At the MACE-MPA-0 (machine-learned potential) level, Li₂H₂SeO₅ (P2₁) (uniaxially strained by -2.4% along [001]) shows an average volume per atom of 11.9 Å³/atom. As measured, unstrained Li2H2SeO5 (P21) has a volume of 11.30 Å³/atom (293 K, diffraction).

At the PBE level, CoPtSi2 (P21) shows an average volume per atom of 12.8 Å³/atom.